Simulation summary

Calculations on NiPt<sub>5</sub>Fe<sub>2</sub> (space group I4/mmm) (-1.2% (001) biaxial strain) with DFT (r2SCAN) yield a lattice strain perpendicular to the (001) planes of 1.397 %.
With DFT (LDA), we obtain for LuScAs<sub>2</sub>O<sub>8</sub> (space group I-4m2) (remark: doubtful) a directional harmonic mean hole mass ⟨1/m<sub>h</sub>*⟩⁻¹ of 2.022 m0.
With hybrid DFT (HSE06), we obtain for SiGe3C4 (space group P-43m) (remark: doubtful: it includes the strain energy of another functional's geometry) a mixing enthalpy with respect to F-43m SiC and F-43m GeC of 5.881 meV per atom.
With rev-vdW-DF2, we obtain for Cu<sub>2</sub>InSnSb<sub>2</sub> (space group R3m) a volume per atom of 23.7 Å^3/atom.
Calculations on Cd<sub>2</sub>HgZnS<sub>4</sub> (space group P-4m2) with Stillinger-Weber (force field) yield a bulk modulus K of 69 GPa.
Calculations on La4SnGe3 (space group Cm) (-2% biaxial strain in the (010) plane) with hybrid DFT (HSE06) yield a theoretical E<sub>gap</sub> of 0.00 eV.
Calculations on RbMgSb (space group P4/nmm) (at 1.5 GPa) with DFT (r2SCAN) yield a total (electronic + ionic) dielectric constant of 10.1.
With AM05, we obtain for Mg<sub>5</sub>Si (space group P-62m) a volume per atom of 20.6 Å^3/atom.
With TPSS, we obtain for CaRh<sub>2</sub>Zn<sub>2</sub>B (space group P4/mmm) a formation energy from the elements of -0.43 eV/atom.
Calculations on MgMn<sub>4</sub>Sn (space group F-43m) with PBEsol+DMFT yield a largest paramagnetic-state d-shell local moment at long times of 1.274 Bohr magnetons, a highest instantaneous on-site magnetic moment of the d electrons of 2.354 Bohr magnetons and an effective mass enhancement of 2.874.
Calculations on Li2SiS3 (space group Cmc21) (at 2 GPa) with r2SCAN+D3(BJ) yield a frequency of the lowest Γ-point optical mode (negative values denote imaginary frequencies) of 90.26 cm-1, a ⟨ε<sub>∞</sub>⟩ of 4.207 and an isotropically averaged refractive index n(λ → ∞) of 2.051.
With DFT (r2SCAN), we obtain for SnGe<sub>2</sub>SiTe<sub>8</sub> (space group P-4) (remark: doubtful: it relaxed to a cell whose proportions differ from the given one's by over 8%) a theoretical lowest direct band-gap energy E<sub>dir</sub> of 0.792 eV.
Calculations on K2InBr5 (space group C2) with optB88-vdW (remark: doubtful: it includes the strain energy of another functional's geometry) yield a formation energy from the elements of -1.56 eV/atom.
Calculations on InGaB<sub>2</sub>N<sub>4</sub> (space group I-42m) with DFT-PBEsol yield a volume per atom of 9.1 Å^3/atom.
With DFT (r2SCAN), we obtain for gamma′-Fe<sub>4</sub>N a volume per atom of 10.9 Å^3/atom. In experiments on Fe4N (P-43m), the volume is 10.89 Å³/atom (diffraction).
With r2SCAN+SOC, we obtain for TiAlGe (space group P-62m) a N(E) within ~0.2 eV of E<sub>F</sub> of 0.459 states/eV per atom, a maximum site-projected spin moment of 0.403 Bohr magnetons and a max. abs. orbital moment on a single atom of 0.004 Bohr magnetons.
With HISS, we obtain for LaInSe<sub>2</sub> (space group R3m) a theoretical lowest direct band-gap energy E<sub>dir</sub> of 2.512 eV.
With HISS+SOC, we obtain for Ba<sub>3</sub>BeN<sub>2</sub>O (space group P4/mmm) a theoretical lowest direct band-gap energy E<sub>dir</sub> of 1.700 eV.
Calculations on ZrGeSb (space group P4/nmm) with hybrid DFT (HSE06) yield a N(E) within ~0.2 eV of E<sub>F</sub> of 0.287 states/eV per atom.
With vdW-DF-cx, we obtain for TaZr<sub>3</sub>Ti<sub>2</sub>N<sub>6</sub> (space group P-3m1) (remark: doubtful: it includes the strain energy of another functional's geometry) a formation energy from the elements of -2.04 eV/atom.
Calculations on Cs<sub>2</sub>YbCl<sub>4</sub> (space group I4/mmm) (pressure: 3 GPa) with N12 yield a volume per atom of 30.9 Å^3/atom.
With hybrid DFT (HSE06), we obtain for Ti<sub>2</sub>NiAu (space group P4mm) a volume per atom of 15.0 Å^3/atom.
With DFT-PBEsol, we obtain for Zn<sub>2</sub>ZrO<sub>4</sub> (space group Imma) a theoretical lowest direct band-gap energy E<sub>dir</sub> of 2.555 eV.
Calculations on Ta2NbCN2 (space group Ama2) (on the lattice of Ta2VCN2) with r2SCAN+rVV10 yield a N(E) within ~0.4 eV of E<sub>F</sub> of 0.223 states/eV per atom.
With rVV10, we obtain for 2H-TaS<sub>2</sub> (+1.5% [11-20] uniaxial strain) (remark: without LO-TO splitting) a highest Γ-point phonon frequency of 383 cm-1. Experiment gives unstrained TaS2 (2H, P63/mmc) a highest zone-centre phonon of 404 cm⁻¹ (single crystal, 300 K, Raman spectroscopy).
Calculations on CrPt (space group P4/mmm) with DFT-PBEsol (remark: not the ground state; doubtful) yield a magnetization M of 0.42 μB per atom.
With MEAM (force field), we obtain for A15 V<sub>3</sub>Pt (space group Pm-3n) (+2.4% biaxial strain parallel to (001), zero out-of-plane strain) a frequency of the lowest Γ-point optical mode (negative values denote imaginary frequencies) of 95.60 cm-1.
With r2SCAN-L, we obtain for RbLiTlSb (space group R3m) a formation energy from the elements of -0.47 eV/atom.
With DFT-PBEsol, we obtain for Ta<sub>2</sub>WCu (space group Fm-3m) a formation energy from the elements of 0.12 eV/atom.
With r2SCAN+rVV10, we obtain for 1T-NbTe<sub>2</sub> a N(E) within ~0.2 eV of E<sub>F</sub> of 0.632 states/eV per atom and an average electron speed at the Fermi level of 4.534 10⁵ m/s.
Calculations on HfZrAuAg (space group P4mm) with DFT (r2SCAN) yield a lattice parameter a of 3.480 Å, a unit cell dimension c of 6.477 Å, a ρ<sub>calc</sub> of 12.17 g cm⁻³ and a ⟨d<sub>NN</sub>⟩ of 2.888 Å.
With DFT (r2SCAN), we obtain for KNaIn<sub>2</sub>I<sub>2</sub>Br<sub>2</sub> (space group P2/m) a volume per atom of 37.8 Å^3/atom.